With r²SCAN, we obtain for Ti7N8 (Cmmm) a density of 4.98 g/cm³, an energy above competing phases of 29 meV/atom, a cohesive energy of 6.57 eV/atom and a states at Fermi level of 0.28 per eV per atom.
With r²SCAN, we obtain for Hf10Ge4Si8SbTe (Pmm2) an energy above competing phases of 27 meV/atom and a states at Fermi level of 0.26 per eV per atom.
Calculations on Cs3In(O2)3 (R32) with r²SCAN yield a volume of 23 Å³ per atom.
Calculations on TlAgThS3 (Cmcm) with r²SCAN yield a density of 6.76 g/cm³, an energy above competing phases of -4 meV/atom and a cohesive energy of 4.61 eV/atom.
Calculations on MoIr2 (P21/m) with r²SCAN yield a root-mean-square Fermi velocity of 4.64 10⁵ m/s, a plasma frequency along a of 4.57 eV, a plasma frequency along b of 3.95 eV and a plasma frequency along c of 3.67 eV.
With r²SCAN+rVV10, we obtain for Tl2GaAlTe4 (I-42m) a formation energy of -0.5 eV per atom.
With r²SCAN, we obtain for Zr4Ta9C11 (P1) a magnetic moment of 0.0 μB per atom.
With G0W0 from r²SCAN (with r²SCAN's spin-orbit coupling added), we obtain for HgMo2Te4 (R-3m) a computed least direct gap by G0W0 with spin-orbit coupling of 1.25 eV and a computed excess of the least direct gap over the band gap by G0W0 with spin-orbit coupling of 0.09 eV.
Calculations on CuGeAsTe (P-3m1) with r²SCAN+rVV10 yield a volume of 24 Å³ per atom.
With r²SCAN, we obtain for ScVO3 (Ibca) (remark: the magnetic order is undecided) a largest atomic moment of 1.55 μB, a magnetisation of 0.42 T and a lead of parallel spins over the best other order of -2 meV per magnetic atom.
Calculations on RbAlTiO4 (P63) with an optimally tuned hybrid (PBE-based) yield a tuned share of exact exchange at short range of 29.5 % and a spread of the Wannier function that it's tuned on of 1.21 Å².
Experiment gives CaAl4O7 (C2/c) a volume of 12.42 Å³/atom (295 K, diffraction). With r²SCAN+rVV10, we obtain for CaAl4O7 (C2/c) a volume of 12 Å³ per atom.
Calculations on Li5CoIr3 (P-62m) with r²SCAN yield a volume of 12 Å³ per atom.
With r²SCAN, we obtain for Mg2NiH4 (C2/c) a formation energy of -0.3 eV per atom.
With r²SCAN, we obtain for Ni2GaSi (P4/mmm) a density of 7.83 g/cm³, a cohesive energy of 4.57 eV/atom and a states at Fermi level of 0.237 per eV per atom.
With r²SCAN, we obtain for the (001) face of Mg3Sc2Hf3O3N5 (P4/mmm) a surface energy of 1.2 J/m².